r2SCAN run on Fe4MnMgO8 (space group F-43m) finished: net magnetic moment = 1.07 μB/atom
MACE-MPA-0+D3(BJ) (machine-learned potential) run on cubic strontium zirconate (space group Pm-3m) finished: formation energy = -3.43 eV/atom; vs experiment: SrZrO3 (orthorhombic perovskite, Pnma): formation enthalpy -1768 kJ/mol (powder, 298.15 K, emf third-law analysis combined with binary oxide data)
PBEsol run on MnP-type NiSi (space group Pnma), -0.8% biaxial strain in the (001) plane finished: lattice constant a = 5.041 Å, lattice constant b = 3.349 Å, lattice constant c = 5.552 Å, density = 6.150 g/cm³, mean distance to the nearest neighbour = 2.258 Å, shortest distance from Si to its first shell of neighbours = 2.258 Å; vs experiment: NiSi (Pnma): a = 5.175, b = 3.332, c = 5.609 Å (diffraction, on the paper's own axes); unstrained NiSi (Pnma): density 5.92 g/cm³
PBEsol run on MoN (molybdenum mononitride) (space group P6_3/mmc) finished: lattice constant a = 2.831 Å, lattice constant c = 11.31 Å, density = 9.307 g/cm³, mean distance to the nearest neighbour = 2.146 Å; vs experiment: MoN (hexagonal): density 9.2 g/cm³ (298 K)
CHGNet 0.3.0 (machine-learned potential) run on CuNi (space group C2/m), +2.4% uniaxial deformation along [010] finished: volume = 11.3 Å³/atom
PBEsol run on NiCoPt2 (space group I-4m2) finished: net magnetic moment = 0.80 μB/atom
GW (G0W0 from LDA) run on ScCuS2 (space group P3m1), -1.6% uniaxial strain along [0001] finished: theoretical band gap = 1.85 eV; vs experiment: unstrained ScCuS2 (P3m1): band gap 1.8 eV (optical absorption)
PBE run on SnCdCu2O4 (space group P-3m1) finished: density of states within about 0.2 eV of the Fermi level = 0.605 states/eV per atom, largest spin moment on one atom = 0.000 μB
GFN1-xTB (tight binding) run on ReMo2WS8 (space group Pmm2), +1.5% uniaxial deformation along [001] (remark: doubtful: it relaxed to a cell whose proportions differ from the given one's by over 8%) finished: volume = 17.6 Å³/atom
SevenNet-0 (machine-learned potential) run on FeCl2 (ferrous chloride) (space group Pnn2) (remark: doubtful: it relaxed to a cell whose proportions differ from the given one's by over 8%) finished: volume = 21.4 Å³/atom; vs experiment: FeCl2 (R-3m): volume 21.91 Å³/atom (diffraction)
LDA run on LaNi5 (lanthanum pentanickel) (space group P6/mmm), same cell size and shape as LuNi5 finished: density of states within about 0.2 eV of the Fermi level = 1.193 states/eV per atom, largest spin moment on one atom = 0.000 μB
PBE run on Cu5Ni4Co (space group P-6m2) finished: density of states within about 0.2 eV of the Fermi level = 0.888 states/eV per atom, spin polarisation near the Fermi level = -24.47 %, largest spin moment on one atom = 1.647 μB
PBE run on SbNbO4 (space group P4/mmm) (remark: doubtful) finished: density of states within about 0.2 eV of the Fermi level = 0.309 states/eV per atom
TPSS run on WC-type tungsten mononitride, applied [11-20]–[0001] shear of +3.6% finished: density of states within about 0.2 eV of the Fermi level = 0.508 states/eV per atom, mean Fermi velocity = 7.005 10⁵ m/s
PBEsol run on MoTiN2 (space group P-6), under biaxial strain of +1.6% in the (0001) plane finished: density of states within about 0.4 eV of the Fermi level = 0.296 states/eV per atom, energy relative to the unstrained cell = 9.852 meV/atom, mean in-plane stress, positive in tension = 9.715 GPa
PBEsol run on NbZrPb2O6 (space group P4mm) finished: formation energy = -2.31 eV/atom
PBEsol run on ZrTiSiGe (space group Pm) finished: shortest distance from Ti to its first shell of neighbours = 2.572 Å, longest distance from Ti to its first shell of neighbours = 2.904 Å
PBE run on ReW3V4Zr4 (space group C2/m), -1% uniaxial deformation along [100] finished: longest distance from Re to its first shell of neighbours = 2.636 Å, mean transverse strain = 0.380 %
r2SCAN run on ZnSnO3 (space group C2/m) finished: mean electron effective mass = 0.22 m_e
PBE run on MoLa2N2O2 (space group P-6m2), under 2.5 GPa finished: lattice constant a = 3.503 Å, lattice constant c = 9.951 Å, density = 6.813 g/cm³, mean distance to the nearest neighbour = 2.225 Å
MACE-MPA-0 (machine-learned potential) run on WSiO4 (space group I41md) (remark: without LO-TO splitting) finished: highest zone-center phonon frequency = 821 cm-1
PBE run on SnCuO2, two-dimensional (2D) nanosheet (remark: doubtful) finished: density of states within about 0.2 eV of the Fermi level = 0.245 states/eV per atom
PBEsol run on Ni3Co3Fe2 (space group Pmmm), under biaxial strain of +4.5% in the (001) plane finished: longest distance from Fe to its first shell of neighbours = 2.581 Å, strain normal to the (001) plane = -6.157 %
PBE run on PbSiGe2 (space group Cm) finished: density = 5.822 g/cm³, mean distance to the nearest neighbour = 2.511 Å, lattice constant a = 15.85 Å, lattice constant b = 4.185 Å, lattice constant c = 10.18 Å, β of the conventional cell = 105.4 °
Stillinger-Weber (force field) run on Zn4S3Se (space group P3m1) finished: shear modulus (Hill average) = 28.46 GPa, Young's modulus (Hill average) = 76.71 GPa, elastic constant C11 = 120.4 GPa, elastic constant C12 = 64.01 GPa, elastic constant C13 = 63.25 GPa, elastic constant C33 = 134.0 GPa
PBEsol run on MoZr3C4 (space group C2/m) finished: shortest distance from C to its first shell of neighbours = 2.223 Å, longest distance from C to its first shell of neighbours = 2.341 Å
PBE run on HfZr2N3 (space group Immm) finished: formation energy = -1.77 eV/atom
rev-vdW-DF2 run on WSnS2Se2 (space group P-6m2) finished: density of states at the Fermi level = 0.322 states/eV per atom
r2SCAN run on NbAlN2 (space group P-3m1), +2.4% biaxial strain in the (0001) plane, other dimensions held (remark: without LO-TO splitting) finished: highest zone-center phonon frequency = 675 cm-1
PBEsol run on In2CuCo (space group P4/mmm) (remark: not the ground state) finished: Drude plasma energy (along c) = 5.365 eV, resistivity times mean free path, ρλ (mean over directions) = 12.57 10⁻¹⁶ Ω m², resistivity times mean free path, ρλ (in the basal plane) = 12.41 10⁻¹⁶ Ω m², resistivity times mean free path, ρλ (along c) = 12.91 10⁻¹⁶ Ω m²
MACE-MPA-0 (machine-learned potential) run on YLuSi2O7 (space group C2/m) finished: formation energy = -3.43 eV/atom
PBEsol run on Cr2Mo4CN5 (space group P3m1) finished: volume = 9.2 Å³/atom